Simulation summary

Within r²SCAN, a (201)-oriented surface of ZrRhGe in Pnma is found to have an E_surf of 2.00 J/m^2.
PrTi6As7O24 in P1 was studied in HSE06 with spin-orbit coupling where it matters, at 300 K (remark: without spin-orbit coupling), where its n-type DOS effective mass md* at the HSE06 level equals 3.09 mₑ.
Within r2SCAN, harmonic, TlAg₃Ga₂₀S₃₂ in I4̄2m is found to have a lowest Γ-point optical phonon frequency (r2SCAN, negative if imaginary) of 16 cm⁻¹, a r2SCAN wavenumber of the highest optical mode at Γ excluding the non-analytical term of 402 cm⁻¹, a lowest r2SCAN phonon frequency at zone-boundary points q = G/2 (negative if imaginary) of -17 cm⁻¹, a r2SCAN most negative phonon frequency (0 if no imaginary modes) of -17 cm⁻¹ and an ω_max (r2SCAN) of 410 cm⁻¹.
FeIr₃O₈ in Immm was studied in r²SCAN, where its B0 equals 258 GPa.
WNiP₂ in P6₃/mmc was studied in r²SCAN, where its B0 equals 205 GPa.
Ag₁₈CoN₆Se₅O₁₈ in P3 was studied in r²SCAN, where its elastic shear modulus equals 10 GPa and its modulus of elasticity in tension equals 30 GPa.
Within HSE06, Ga2AlTe3 in C2/m is found to have a theoretical direct band gap of 2.06 eV and a theoretical band gap with SOC of 1.96 eV.
A (001)-oriented surface of AsSe₂ in C2 (slab: large) was studied in the study of adsorption in HSE06+D4 (starting from r2SCAN+rVV10's structures), where its E_ads of CO (HSE06+D4) equals -0.17 eV.
Within r2SCAN+rVV10, FePdSb₆ in Pn3̄ is found to have a theoretical band-gap energy of 0.00 eV.
RbTlS₄ in P1 was studied in r2SCAN+rVV10, where its enthalpy of formation equals -0.51 eV atom⁻¹.
The (104) surface of Ni4Zn3Si in P4/mmm was studied in r²SCAN (remark: on (104), next to Ni), where its dissociation barrier of adsorbed H₂ (r2SCAN) equals 0.06 eV, its dissociative chemisorption energy of H₂ with fragments on neighbouring sites at the r²SCAN level equals -1.23 eV and its transition-state energy ETS for dissociative adsorption of H₂ (r²SCAN) equals -0.33 eV.
Al at an interstitial site (Alᵢ) in NiCu₁₅ in P6̄m2 was studied in r²SCAN (remark: with one Cu atom pushed out of its site), where its voltage for inserting one aluminum atom equals -0.77 V and its ΔV_rel(Al_i) equals 24.3 Å^3.
CeMnTeO6 in P-31c was studied in r2SCAN+U, where its elastic shear modulus equals 55 GPa and its modulus of elasticity in tension equals 147 GPa.
ZrWO₄ in P1̄ was studied in HSE06, where its theoretical direct band gap equals 1.88 eV and its theoretical band gap with SOC equals 1.56 eV.
Mn₃FeGe₂ in Ibam was studied in r²SCAN, where its elastic shear modulus equals 28 GPa and its modulus of elasticity in tension equals 76 GPa.
Ca₃Ni₇B₂ in R3̄m was studied in r²SCAN, where its enthalpy of formation equals -0.32 eV atom⁻¹.
Within r²SCAN, NaBa₁₆Cu₃₁O₃₂ in C2/m is found to have an enthalpy of formation of -1.51 eV atom⁻¹.
HfMo₂ in Fd3̄m was studied in r²SCAN, where its meta-GGA (r2SCAN) adsorption energy for *C equals 0.21 eV.
A (0001)-oriented surface of Ni₃Ir₂ in R3̄m (no spin) was studied in r²SCAN, where its E_surf equals 2.31 J/m^2.
Experiment gives NaMgSb (P4/nmm) a volume of 27.57 Å³/atom (diffraction). Within r2SCAN+rVV10, NaMgSb in P4/nmm is found to have a mean atomic volume of 26.9 A^3/atom.
Within r2SCAN+rVV10, without spin-orbit coupling, over all directions, CdZn2Te2S in Cmc21 is found to have an electron effective mass of 0.13 mₑ.
Within PBEsol, a (011̄2)-oriented surface of PtGe₆₄ in R3̄m is found to have an E_surf of 0.94 J/m^2.
CaAl(HPO₄)(PO₄)·2H₂O in P2₁ was studied in HSE06, where its theoretical direct band gap equals 7.15 eV.
Mg₃Te₂Se in Cc was studied in HSE06, where its mean atomic volume equals 31.1 A^3/atom.